- Mg2Zn3O5 in #8, +0.5% [100] uniaxial strain: LDA a-axis length 10.60 Å, b-axis lattice constant 3.201 Å, c lattice constant 7.808 Å, density ρ 4.700 g/cm^3, average distance from each atom to its closest neighbor 1.949 Å, d_min(Zn–first shell) 1.949 Å
- TaNbCo4 in #187, biaxially strained by +1.2% in the (0001) plane: GGA-PBEsol a-axis length 4.764 Å, c lattice constant 7.567 Å, density ρ 11.38 g/cm^3, average distance from each atom to its closest neighbor 2.476 Å, longest center-to-vertex distance in the Ta coordination polyhedron 2.913 Å, strain component in the direction normal to (0001) -0.911 %
- Mn4InAlB4 in #65, non-spin-polarized: GGA-PBEsol a-axis length 2.848 Å, b-axis lattice constant 11.86 Å, c lattice constant 5.674 Å, density ρ 7.013 g/cm^3, average distance from each atom to its closest neighbor 2.021 Å
- GdCuW2O8 in #2: PBE+U a-axis length 7.156 Å, b-axis lattice constant 7.387 Å, c lattice constant 7.484 Å; vs lab value: a = 7.15 Å (structure determination, on the paper's own axes)
- CoBC in #187: GGA-PBE a-axis length 2.736 Å, c lattice constant 3.587 Å, density ρ 5.838 g/cm^3, average distance from each atom to its closest neighbor 1.850 Å, d_min(Co–first shell) 2.390 Å, longest center-to-vertex distance in the Co coordination polyhedron 2.390 Å
- Co2Pd in P-3m1: GGA-PBE a-axis length 2.629 Å, c lattice constant 6.301 Å, density ρ 9.875 g/cm^3, average distance from each atom to its closest neighbor 2.495 Å, d_min(Pd–first shell) 2.629 Å, longest center-to-vertex distance in the Pd coordination polyhedron 2.676 Å
- Cu3Au-type HfRh3, P = 8 GPa: r²SCAN a-axis length 3.873 Å, density ρ 13.93 g/cm^3, average distance from each atom to its closest neighbor 2.738 Å, d_min(Hf–first shell) 2.738 Å, longest center-to-vertex distance in the Hf coordination polyhedron 2.738 Å, volume change -3.026 %; vs lab value: HfRh3 (Cu3Au type, Pm-3m) at ambient pressure: a = 3.911 Å
- Mg2STe in #123, P = 2 GPa: r²SCAN a-axis length 3.942 Å, c lattice constant 5.531 Å, density ρ 4.024 g/cm^3, average distance from each atom to its closest neighbor 2.765 Å, d_min(Te–first shell) 2.765 Å, longest center-to-vertex distance in the Te coordination polyhedron 2.787 Å
- TaSi3C4 in #156, +0.8% [0001] uniaxial strain: GGA-PBE a-axis length 3.160 Å, c lattice constant 10.70 Å, density ρ 5.620 g/cm^3, average distance from each atom to its closest neighbor 1.931 Å, d_min(Ta–first shell) 2.049 Å, longest center-to-vertex distance in the Ta coordination polyhedron 2.188 Å
- BST 50/50 (BaSrTi2O6) in #225: LDA a-axis length 7.812 Å, density ρ 5.806 g/cm^3, average distance from each atom to its closest neighbor 2.115 Å, d_min(Ti–first shell) 1.953 Å, longest center-to-vertex distance in the Ti coordination polyhedron 1.953 Å
- CdZnS2 in #115, -1% [110] uniaxial strain: LDA a-axis length 3.879 Å, c lattice constant 5.627 Å, density ρ 4.745 g/cm^3, average distance from each atom to its closest neighbor 2.356 Å, d_min(Cd–first shell) 2.485 Å, longest center-to-vertex distance in the Cd coordination polyhedron 2.485 Å
- Sc4Ni3O6F6 in #217: PBE+U a-axis length 8.100 Å
- In4AlP2Sb3 in #44, biaxially strained by -0.5% in the (001) plane: r²SCAN a-axis length 4.358 Å, b-axis lattice constant 4.388 Å, c lattice constant 31.15 Å, density ρ 5.093 g/cm^3, average distance from each atom to its closest neighbor 2.656 Å, d_min(Al–first shell) 2.480 Å
- Mo4S3Se4Te in Pm, -1% uniaxial strain along [010]: PBE+D3(BJ) a-axis length 5.639 Å, b-axis lattice constant 3.222 Å, c lattice constant 12.64 Å, density ρ 6.675 g/cm^3, average distance from each atom to its closest neighbor 2.467 Å, d_min(Se–first shell) 2.520 Å
- NbRu3O8 in Cmmm: GGA-PBE a-axis length 6.684 Å, b-axis lattice constant 6.785 Å, c lattice constant 5.821 Å, density ρ 6.593 g/cm^3, average distance from each atom to its closest neighbor 1.969 Å
- Pb2HfTiO6 in #25: GGA-PBE a-axis length 4.066 Å, b-axis lattice constant 8.022 Å, c lattice constant 4.302 Å, density ρ 8.721 g/cm^3, average distance from each atom to its closest neighbor 2.054 Å
- disodium peroxide (NaO) in #189, biaxially strained by -2.4% in the (11-20) plane: GGA-PBE a-axis length 6.188 Å, c lattice constant 4.400 Å, density ρ 2.614 g/cm^3, average distance from each atom to its closest neighbor 1.952 Å, d_min(Na–first shell) 2.313 Å, longest center-to-vertex distance in the Na coordination polyhedron 2.482 Å; vs lab value: unstrained NaO (hexagonal, P-62m): density = 2.6 g/cm³; unstrained NaO (P-62m): a = 6.208, c = 4.46 Å (diffraction)
- MnFe2 in Fmmm, -4.5% biaxial strain in the (001) plane: GGA-PBEsol a-axis length 2.636 Å, b-axis lattice constant 3.735 Å, c lattice constant 12.26 Å, density ρ 9.165 g/cm^3, average distance from each atom to its closest neighbor 2.286 Å, d_min(Mn–first shell) 2.286 Å
- ZrMn6Al3As3 in #187: GGA-PBEsol a-axis length 4.998 Å, c lattice constant 8.266 Å, density ρ 6.747 g/cm^3, average distance from each atom to its closest neighbor 2.532 Å
- Pb2SnO3 in #11, -3.6% [100] uniaxial strain: rev-vdW-DF2 a-axis length 4.815 Å, b-axis lattice constant 3.958 Å, c lattice constant 12.04 Å, density ρ 8.413 g/cm^3, average distance from each atom to its closest neighbor 2.266 Å, d_min(Pb–first shell) 2.329 Å
- Mg3ZnO4 in Cmmm, +1.5% uniaxial strain along [100]: GGA-PBE a-axis length 6.126 Å, b-axis lattice constant 8.482 Å, c lattice constant 3.023 Å, density ρ 4.278 g/cm^3, average distance from each atom to its closest neighbor 2.116 Å, d_min(Zn–first shell) 2.139 Å
- TiW2MoS8 in #156, -3% [11-20] uniaxial strain: PBE+D3(BJ) a-axis length 3.177 Å, c lattice constant 24.07 Å, density ρ 6.180 g/cm^3, average distance from each atom to its closest neighbor 2.392 Å, d_min(W–first shell) 2.397 Å, longest center-to-vertex distance in the W coordination polyhedron 2.422 Å
- SrHoFe2O5 in #129: PBE+U a-axis length 5.518 Å, c lattice constant 7.704 Å
- FeCuB8 in #12: GGA-PBEsol a-axis length 6.941 Å, b-axis lattice constant 3.012 Å, c lattice constant 7.401 Å, density ρ 4.438 g/cm^3, average distance from each atom to its closest neighbor 1.756 Å, angle β between the conventional lattice vectors a and c 95.28 °
- W2Mo2Se7Te in #6, biaxially strained by +1.5% in the (100) plane: rev-vdW-DF2 a-axis length 6.833 Å, b-axis lattice constant 3.384 Å, c lattice constant 11.72 Å, density ρ 7.922 g/cm^3, average distance from each atom to its closest neighbor 2.565 Å, d_min(Te–first shell) 2.720 Å
- Ti2MoCu3 in #156, P = 15 GPa: GGA-PBEsol a-axis length 2.580 Å, c lattice constant 13.12 Å, density ρ 8.390 g/cm^3, average distance from each atom to its closest neighbor 2.545 Å, ⟨d⟩ from the Mo site to its 12 NNs 2.661 Å
- NiAuIn2 in #10, biaxially strained by -1.5% in the (100) plane: GGA-PBEsol a-axis length 5.675 Å, b-axis lattice constant 4.412 Å, c lattice constant 9.163 Å, density ρ 10.54 g/cm^3, average distance from each atom to its closest neighbor 2.639 Å, d_min(In–first shell) 2.613 Å
- Cd2BiAsTe6 in #157: GGA-PBE a-axis length 7.180 Å, c lattice constant 7.294 Å, density ρ 6.499 g/cm^3, average distance from each atom to its closest neighbor 2.889 Å
- Co2Ni2SiGe in #187, P = 8 GPa: GGA-PBE a-axis length 3.920 Å, c lattice constant 4.916 Å, density ρ 8.529 g/cm^3, average distance from each atom to its closest neighbor 2.315 Å, d_min(Co–first shell) 2.263 Å, longest center-to-vertex distance in the Co coordination polyhedron 2.585 Å
- K2AgFeF6 in #225: GGA-PBE (remark: not the ground state) a-axis length 8.711 Å, density ρ 3.577 g/cm^3, average distance from each atom to its closest neighbor 2.231 Å
- TiMoN2 in P-6m2: GGA-PBE a-axis length 2.893 Å, c lattice constant 5.410 Å, density ρ 7.276 g/cm^3, average distance from each atom to its closest neighbor 2.145 Å, d_min(N–first shell) 2.141 Å, longest center-to-vertex distance in the N coordination polyhedron 2.157 Å
- InAl5N6 in #156, P = 5 GPa: GGA-PBEsol a-axis length 3.148 Å, c lattice constant 15.33 Å, density ρ 4.214 g/cm^3, average distance from each atom to its closest neighbor 1.893 Å, d_min(N–first shell) 1.861 Å, longest center-to-vertex distance in the N coordination polyhedron 2.046 Å